Simulation summary

At the HSE06+BSE level, ringwoodite (Mg2SiO4) shows a lowest direct exciton binding energy of 0.622 eV and a n_BSE(589 nm) of 1.742. When Mg2SiO4 (forsterite, Pnma) is measured, the refractive index is 1.66 (at 589 nm).
According to PBEsol, Pt3Sn (P6_3/mmc) (on the lattice of Ni3Sn) (remark: doubtful) has an electronic density of states near the Fermi level (within about 0.2 eV) of 0.400 states/eV per atom.
According to rSCAN, Sr2AlNbO6 (Fm-3m) (+1% biaxial strain in the (111) plane) has a calculated band gap Eg of 3.42 eV.
According to r2SCAN+SOC, Sc4PAs3 (Cmmm) has an electronic density of states near the Fermi level (within about 0.2 eV) of 0.105 states/eV per atom.
According to PET-MAD-S 1.6 (machine-learned potential), RaMgBiH (P3m1) has a cell volume per atom of 29.4 Å³ per atom.
At the HSE06 level, MgMoN2 (P6_3/mmc) (+1.5% biaxial strain in the (10-10) plane) shows a lowest optical phonon frequency at Γ (imaginary shown as negative) of 114.8 cm-1.
According to HSE06, CaLi2 (Fd-3m) has a cell volume per atom of 28.6 Å³ per atom. In experiments on it, the volume is 28.94 Å³/atom (diffraction).
At the PET-MAD-S 1.6 (machine-learned potential) level, cubic Ca2Si (+3% uniaxial strain along [001]) shows a cell volume per atom of 31.2 Å³ per atom.
At the PBEsol level, TiNbGaAl (Pmmm) (remark: without LO-TO splitting) shows an ω_max(Γ) of 328 cm-1.
At the PET-OMAD-S (machine-learned potential) level, PdRh2Al3 (P-3m1) shows a max. Γ phonon freq. (computed cell) of 308.4 cm-1.
At the optB88-vdW level, Ta2AuGa (Cmm2) shows a cell volume per atom of 17.5 Å³ per atom.
According to rVV10, Pt2Se3Te (P3m1) (+2% uniaxial strain along [1-100]) has a lowest optical phonon frequency at Γ (imaginary shown as negative) of 33.06 cm-1.
At the PBEsol level, orthorhombic RuB2 shows a lowest optical phonon frequency at Γ (imaginary shown as negative) of 137.2 cm-1.
At the optPBE-vdW level, Ca2YAuO6 (Fm-3m) (remark: doubtful) shows an electron effective mass m* of 0.48 mₑ.
According to PBEsol, double perovskite Ba2LuSbO6 (remark: without LO-TO splitting) has an ω_max(Γ) of 756 cm-1.
According to HSE03, Sc4PSe3 (Pm-3m) (+2% biaxial strain in the (111) plane) (remark: without LO-TO splitting) has an ω_max(Γ) of 283 cm-1.